{"formula": "AuSbTe2", "sg": "R3m", "xc": "PBE+D3(BJ)", "density of states within about 0.2 eV of the Fermi level [states/eV per atom]": 0.599, "mean Fermi velocity [10⁵ m/s]": 8.073}
{"formula": "MgHfO3 (magnesium hafnium oxide)", "sg": "#221", "xc": "r²SCAN", "remark": "without LO-TO splitting", "top optical phonon [cm⁻¹]": 678}
{"formula": "CoCu2Al3", "sg": "P4/mmm", "xc": "SCAN", "density of states within about 0.2 eV of the Fermi level [states/eV per atom]": 0.166, "spin polarisation near the Fermi level [%]": 24.27, "largest spin moment on one atom [μB]": 0.855}
{"formula": "Hf2SnGeO8", "sg": "#71", "case": "+2.4% strain along the [100] axis, no transverse cell relaxation", "xc": "GGA-PBEsol", "lowest optical phonon at the zone centre (negative if imaginary) [cm⁻¹]": 52.13, "mean electronic relative permittivity": 4.725, "long-wavelength refractive index (mean over directions)": 2.174}
{"formula": "cuprite (Cu2O)", "xc": "GGA-PBE", "lattice constant a [Å]": 4.322, "density [g/cm³]": 5.888, "mean distance to the nearest neighbour [Å]": 1.871, "experiment": "a = 4.26 Å (cubic), density 6 g/cm³ (cubic)"}
{"formula": "Ga3AsSb2", "sg": "#9", "case": "ordered variant in P1", "xc": "GGA-PBEsol", "energy relative to the Imm2 order [meV/atom]": -2.058}
{"formula": "HfNb7C2N6", "sg": "#25", "xc": "GGA-PBE", "volume [Å³ per atom]": 11.0}
{"formula": "hcp Cu", "xc": "r²SCAN", "density of states within about 0.2 eV of the Fermi level [states/eV per atom]": 0.299}
{"formula": "Au3Bi3In2Sn intermetallic", "sg": "#156", "case": "+2% equibiaxial strain in (0001)", "xc": "GGA-PBE", "strain normal to the (0001) plane [%]": -2.560}
{"formula": "MoTi2Se6 (molybdenum titanium selenide)", "sg": "#12", "case": "using the MoSn2Se6 cell parameters", "xc": "HSEsol", "theoretical band gap [eV]": 0.00}
{"formula": "TeMoO6", "sg": "#99", "xc": "GGA-PBE", "remark": "without LO-TO splitting", "top optical phonon [cm⁻¹]": 923}
{"formula": "ordered Ge1.5Si1.5N4", "sg": "#9", "xc": "MACE-MPA-0 (machine-learned potential)", "energy of formation [eV per atom]": -0.63}
{"formula": "YIn2Cu3O6 (yttrium indium copper oxide)", "sg": "#12", "case": "uniaxial [001] strain of -1.2%", "xc": "PET-OMAD-S (machine-learned potential)", "volume [Å³ per atom]": 14.1}
{"formula": "Fe2PtNi intermetallic", "sg": "#47", "xc": "GGA-PBE", "energy of formation [eV per atom]": -0.15}
{"formula": "Ga3PAs2", "sg": "#8", "case": "uniaxial [001] strain of -2.4%", "xc": "GLLB-SC", "remark": "doubtful: the result may have an error that comes from the set-up or the analysis", "mean electron mass [electron masses]": 0.09}
{"formula": "TiS (titanium sulfide)", "sg": "#186", "xc": "GGA-PBE", "theoretical band gap [eV]": 0.00}
{"formula": "CdZnSiO4", "sg": "#74", "xc": "SevenNet-0 (machine-learned potential)", "bulk modulus [GPa]": 147}
{"formula": "Mg4SnSiO8", "sg": "#156", "xc": "rigid-ion Morse (force field)", "volume [Å³ per atom]": 11.7}
{"formula": "21R-SiC", "sg": "R3m", "case": "+1.6% biaxial strain in the (10-10) plane", "xc": "MEAM (force field)", "energy relative to the unstrained cell [meV/atom]": 7.697, "mean in-plane stress, positive in tension [GPa]": 7.314}
{"formula": "ordered Sc0.5Al0.5N", "sg": "#187", "xc": "SCAN", "theoretical band gap [eV]": 2.21}
{"formula": "Ba2MnFeO6", "sg": "P4/mmm", "xc": "PET-OMat-S (machine-learned potential)", "shear modulus (Hill average) [GPa]": 74.75, "Young's modulus (Hill average) [GPa]": 183.4, "elastic constant C11 [GPa]": 188.4, "elastic constant C12 [GPa]": 69.87, "elastic constant C13 [GPa]": 75.10, "elastic constant C33 [GPa]": 191.6}
{"formula": "ordered Zr0.5Hf0.5O2", "sg": "#14", "case": "uniaxial [001] strain of -2.25%", "xc": "r²SCAN", "volume [Å³ per atom]": 12.6}
{"formula": "CuGe2SnO5", "sg": "#156", "xc": "r2SCAN+rVV10", "net moment [μB per atom]": 0.03}
{"formula": "Co4NiGe (cobalt nickel germanide)", "sg": "#187", "xc": "GGA-PBEsol", "volume [Å³ per atom]": 11.0}
{"formula": "Ti2NbVN4 (titanium niobium vanadium nitride)", "sg": "#12", "case": "-0.8% equibiaxial strain in (100)", "xc": "r²SCAN", "theoretical band gap [eV]": 0.00}
{"formula": "Ga5AlN6", "sg": "P3m1", "case": "-2.4% biaxial strain in the (0001) plane", "xc": "HSE06@PBE", "theoretical band gap [eV]": 3.58}
{"formula": "KLiMn3O6 (potassium lithium manganese oxide)", "sg": "#5", "xc": "PBE+U", "remark": "doubtful: the run may have ended in a false, metastable or unconverged electronic or spin state", "mean electron mass [electron masses]": 3.82}
{"formula": "Mn2Fe5Ni", "sg": "Amm2", "xc": "GGA-PBEsol", "volume [Å³ per atom]": 10.7}
{"formula": "Sn3Pb3Si2 (tin lead silicide)", "sg": "#156", "case": "uniaxial [1-100] strain of +1%", "xc": "GGA-PBE", "volume [Å³ per atom]": 34.9}
{"formula": "MnCo3 intermetallic", "sg": "#166", "case": "-1.5% equibiaxial strain in (0001)", "xc": "GGA-PBEsol", "net moment [μB per atom]": 1.95, "experiment": "unstrained Co0.75Mn0.25 (alloy, Fm-3m): saturation moment per atom 0.5 μB (magnetisation)"}
{"formula": "Pb5Ge11 (lead germanide)", "sg": "#156", "case": "+2% equibiaxial strain in (0001)", "xc": "r²SCAN", "density of states within about 0.4 eV of the Fermi level [states/eV per atom]": 0.155, "energy relative to the unstrained cell [meV/atom]": 6.784, "mean in-plane stress, positive in tension [GPa]": 1.998}
{"formula": "In2GaAlO6 (indium gallium aluminum oxide)", "sg": "#187", "case": "using the Sc2GaAlO6 cell parameters", "xc": "mBJ", "theoretical band gap [eV]": 4.34}